Calculated properties

We ran GGA-PBE on zinc-blende GaAs (P = 8 GPa) and found that its mean atomic volume is 21.6 Å3/atom. In the lab, GaAs (F-43m) at ambient pressure shows a volume of 22.59 Å³/atom (diffraction).